{"formula": "La8ZnBi5", "sg": "I-4", "xc": "r2SCAN+rVV10", "Bi 6s electron count per atom (filled states)": 1.6, "occupied Bi 6s band center relative to the Fermi level [eV]": -10.92, "Bi 6p electron count per atom (filled states)": 3.6, "occupied Bi 6p band center relative to the Fermi level [eV]": -2.51}
{"formula": "MnPtCuGa", "sg": "F-43m", "xc": "r2SCAN", "elastic stiffness C11 [GPa]": 158, "elastic stiffness C12 [GPa]": 155, "elastic stiffness C44 [GPa]": 80.0}
{"formula": "Rb2RhTe3O12", "sg": "R-3m", "xc": "r2SCAN", "Rb 4p electron count per atom (filled states)": 6.0, "centroid of the occupied Rb 4p PDOS (E_VBM = 0) [eV]": -9.52, "Rh 4d electron count per atom (filled states)": 6.9, "centroid of the occupied Rh 4d PDOS (E_VBM = 0) [eV]": -3.41, "Te 5s electron count per atom (filled states)": 0.7, "centroid of the occupied Te 5s PDOS (E_VBM = 0) [eV]": -10.96}
{"formula": "Ba2MnHfO6", "sg": "Fm-3m", "xc": "HSE06", "maximum absolute site-projected moment within Mn spheres [μB]": 2.67}
{"formula": "KNd2NbO6", "sg": "C2/m", "xc": "r2SCAN", "remark": "4f levels left out", "energy above the convex hull [meV per atom]": 0.0, "density [g/cm^3]": 5.66}
{"formula": "Sc8Sb", "sg": "I4/mmm", "xc": "r2SCAN", "Fermi-level density of states g(E_F) in the presence of SOC [per eV per atom]": 1.13}
{"formula": "Li2B2S7", "sg": "C2/c", "xc": "r2SCAN", "energy above the convex hull [meV per atom]": 55, "E_coh per atom [eV atom⁻¹]": 3.92, "density [g/cm^3]": 2.05}
{"formula": "In2S3", "sg": "Pbam", "xc": "r2SCAN+rVV10", "atomic volume [A^3/atom]": 24, "observed": "In2S3 (R-3c): volume = 21.83 Å³/atom (diffraction)"}
{"formula": "Li4YOsO6", "sg": "C2", "xc": "r2SCAN", "magnetization M [μB per atom]": 0.0}
{"formula": "RhSnRuO6", "sg": "P42nm", "xc": "r2SCAN", "local magnetic moment on Rh [μB]": -0.27, "local magnetic moment on Ru [μB]": 0.88}
{"formula": "TlPbBiS3", "sg": "P21/m", "xc": "r2SCAN+rVV10", "electron density-of-states effective mass [m₀]": 0.41, "effective density of states in the conduction band at 300 K [cm⁻³]": 6.5e+18, "energy separation between the two lowest conduction bands [eV]": 0.00, "effective hole mass [m₀]": 0.35, "hole DOS mass m_dh [m₀]": 0.43, "N_v at 300 K [cm⁻³]": 7e+18}
{"formula": "LaRhIn", "sg": "P-62m", "xc": "r2SCAN", "maximum ρλ over the transport axes [×10⁻¹⁶ Ω m²]": 23.2}
{"formula": "Ca2AlSi", "sg": "P21/m", "xc": "r2SCAN", "real dielectric function ε_1(633 nm)": 5.0, "ε″(633 nm)": 16}
{"formula": "ZrNi4Al3", "sg": "R-3m", "xc": "r2SCAN", "color coordinate L*": 77, "redness (a*)": -3, "CIE 1976 b* coordinate": 8, "C* (CIELAB color)": 9}
{"formula": "C10H6N2O2", "sg": "P-1", "xc": "r2SCAN+rVV10", "elastic shear modulus [GPa]": 6.0, "Young's modulus [GPa]": 15.7, "Poisson's coefficient ν": 0.31, "density [g/cm^3]": 1.49, "incompressibility K [GPa]": 12.4, "Ranganathan–Ostoja-Starzewski anisotropy index": 2.5}
{"formula": "ZrPd2Zn", "sg": "Pmmn", "xc": "r2SCAN", "Zr 4d electron count per atom (filled states)": 3.1, "occupied Zr 4d band center relative to the Fermi level [eV]": -2.68, "Pd 4d electron count per atom (filled states)": 9.3, "occupied Pd 4d band center relative to the Fermi level [eV]": -3.65, "Zn 3d electron count per atom (filled states)": 9.9, "occupied Zn 3d band center relative to the Fermi level [eV]": -7.50}
{"formula": "Ca2Ni3Al9", "sg": "Cmcm", "xc": "r2SCAN", "E_f [eV atom⁻¹]": -0.5}
{"formula": "La2Ru3Al", "sg": "P63/mmc", "xc": "r2SCAN", "small-sphere absorption in water over the 400–700 nm range [μm²/μm³]": 13, "small-sphere absorption in water over the 700–1350 nm range [μm²/μm³]": 3.6}
{"formula": "SrNi3Sn2", "sg": "P63/mmc", "xc": "r2SCAN", "reflectivity (450 nm) [%]": 39, "reflectivity (550 nm) [%]": 44, "reflectivity (633 nm) [%]": 50, "reflectivity (650 nm) [%]": 51}
{"formula": "Rb3CoF6", "sg": "P-1", "xc": "r2SCAN+U shifted to the HSE06 gap", "optical absorption edge at 1 μm⁻¹ (direct transitions only) [eV]": 4.32, "theoretical offset of the absorption onset above the band gap [eV]": 0.09, "optical absorption edge at 10 μm⁻¹ (direct transitions only) [eV]": 5.37, "α at 589 nm (direct transitions only) [per μm]": 0.00, "ideal solar cell efficiency for a 0.5 μm thick absorber with direct absorption only [%]": 0.0}
{"formula": "MnNi5Pt6", "sg": "Cmmm", "xc": "r2SCAN", "theoretical band gap with SOC [eV]": 0.00}
{"formula": "Ti4AuGeN2", "sg": "P-6m2", "xc": "r2SCAN", "Ge 4p electron count per atom (filled states)": 2.9, "occupied Ge 4p band center relative to the Fermi level [eV]": -3.75, "N 2p electron count per atom (filled states)": 4.1, "occupied N 2p band center relative to the Fermi level [eV]": -5.75}
{"formula": "BaCaAu10", "sg": "Pmmm", "xc": "r2SCAN", "theoretical band gap with SOC [eV]": 0.00}
{"formula": "Sr2FeNpO6", "sg": "P21/c", "xc": "r2SCAN+U", "saturation magnetization [T]": 0.42}